First-principles data

| Crystal | Symmetry | System | Method | Remark | Result | experimental value |
|---|---|---|---|---|---|---|
| Ga3Al3TeSe2S3 | P31m | (0001)-plane biaxial strain: -1% | rVV10 | - | lowest zone-centre optic mode frequency (negative when imaginary) 65.58 cm^-1 | - |
| Co4PdPt3 | I4/mmm | - | DFT (PBEsol) | - | volume per atom 12.9 A^3/atom | - |
| monoclinic Cu2GeS3 | Cc | +0.75% biaxial strain in the (001) plane | hybrid DFT (HSE06) | - | theoretical minimum vertical band gap 1.327 eV; energy difference ΔE with respect to the unstrained lattice 1.021 meV per atom; average in-plane stress (tensile positive) 1.153 GPa | unstrained Cu2GeS3 (Cc): band gap 1.65 eV (powder, 295 K, quantum-efficiency edge) |
| Mg2CuGaTe4 | I-42m | - | DFT (PBEsol) | - | bulk elastic modulus 45 GPa | - |
| MgZn3Te4 | P3m1 | - | revM11 | - | theoretical minimum vertical band gap 6.480 eV | MgZn3Te4 (alloy, F-43m): band gap 2.4 eV (UV-vis-NIR transmittance) |
| Ga2Al2BAs5 | R3m | (10-10)-plane biaxial strain: +1% | DFT (r2SCAN) | - | unit-cell parameter c 48.44 Å; theoretical density 4.502 g/cm3; mean distance to the closest neighbouring atom 2.340 Å; minimum first-shell distance around As 2.075 Å; maximum distance from As to its first-shell neighbors 2.489 Å; strain perpendicular to the (10-10) plane -0.594 % | - |
| HfTi2InC | P4/mmm | - | DFT (LDA) | - | ΔE_f -0.61 eV atom⁻¹ | - |
| NiCu2Sn2 | P-6m2 | +1.2% shear strain between [1-100] and [0001] | DFT (PBEsol) | - | N(E) within ~0.2 eV of E_F 0.263 states/eV per atom; energy difference ΔE with respect to the unstrained lattice 0.341 meV per atom; shear stress 0.552 GPa | - |
| Ba2Au2Zn | Immm | - | DFT (r2SCAN) | - | theoretical bandgap 0.00 eV | - |
| MgV2S6 | C2/m | - | MACE-MPA-0 (machine-learned potential) | doubtful: it relaxed to a cell whose proportions differ from the given one's by over 8% | volume per atom 24.6 A^3/atom | - |
| Nb2Ni | I4/mcm | - | hybrid DFT (HSE06) | - | volume per atom 15.4 A^3/atom | - |
| BaCaMo4O8 | Amm2 | +3.6% strain applied along the [001] axis | PET-OMat-S (machine-learned potential) | doubtful: it relaxed to a cell whose proportions differ from the given one's by over 8% | volume per atom 13.7 A^3/atom | - |
| In4AuSb5 | R3m | - | rev-vdW-DF2 | - | N(E) within ~0.2 eV of E_F 0.458 states/eV per atom | - |
| SiGe | R-3m | (0001)-plane biaxial strain: -0.75% | GFN1-xTB (tight binding) | - | energy difference ΔE with respect to the unstrained lattice 1.387 meV per atom; average in-plane stress (tensile positive) -1.292 GPa | - |
| YLu5WO12 | P1 | - | HSE12+SOC | - | theoretical bandgap 4.75 eV | - |
| SrAlPt2Ga4 | Amm2 | - | OFR2 | - | N(E) within ~0.2 eV of E_F 0.369 states/eV per atom | - |
| NbCu4 | I4/m | - | hybrid DFT (HSE06) | without LO-TO splitting | ω_max(Γ) 238 cm^-1 | - |
| V4SeS7 | R3m | - | rVV10 | - | net magnetic moment μ 0.20 μB per atom | - |
| Ti2ZnNi3Al2 | P-4m2 | - | WC | - | ΔE_f -0.57 eV atom⁻¹ | - |
| Ag5PdSn2 | I4/mmm | - | DFT (r2SCAN) | - | ΔE_f -0.04 eV atom⁻¹ | - |
| CaScCu2Pb2 | P-3m1 | - | optB86b-vdW | - | volume per atom 21.9 A^3/atom | - |
| BaCaAg2P2 | P-3m1 | - | DFT (LDA) | doubtful: it includes the strain energy of another functional's geometry | ΔE_f -0.78 eV atom⁻¹ | - |
| Na2ZnSiS2Se2 | Fmm2 | (010)-plane biaxial strain: +2.4% | hybrid DFT (HSE06) | - | theoretical minimum vertical band gap 2.549 eV | - |
| ScZr2Al6 | P6/mmm | in the unit cell of ScZr2Ga6 | LAK | - | N(E) within ~0.2 eV of E_F 0.365 states/eV per atom | - |
| CuInSnS4 | I-4 | - | DFT (LDA) | - | ΔE_f -0.52 eV atom⁻¹ | - |
| Fe3PdO | Pm-3m | on the lattice of Fe3PdN | PBEsol+DMFT | - | largest long-lived d-shell local moment in the paramagnetic state 2.330 μB; max. d-shell μ_inst 2.649 μB | - |
| CuGaSSe | I212121 | - | PET-MAD-S 1.6 (machine-learned potential) | - | ΔE_f -0.65 eV atom⁻¹ | - |
| TiCr5 | C2/m | (010)-plane biaxial strain: -0.8% | DFT (PBEsol) | - | lowest zone-centre optic mode frequency (negative when imaginary) 221.9 cm^-1 | - |
| ceria (CeO2) | Fm-3m | +2.4% uniaxial strain along [110] | DFT (PBEsol) | - | lowest zone-centre optic mode frequency (negative when imaginary) 263.3 cm^-1 | - |
| Hf2MnFeRu4 | I4/mmm | in the unit cell of Ta2MnFeRu4 | DFT (PBEsol) | - | lowest zone-centre optic mode frequency (negative when imaginary) 83.88 cm^-1 | - |
| YScO2H2 | P-4m2 | - | DD-RSH-CAM | - | theoretical minimum vertical band gap 5.763 eV | - |
| YSc2InN4 | Pmmm | - | WC | - | theoretical minimum vertical band gap 0.654 eV | - |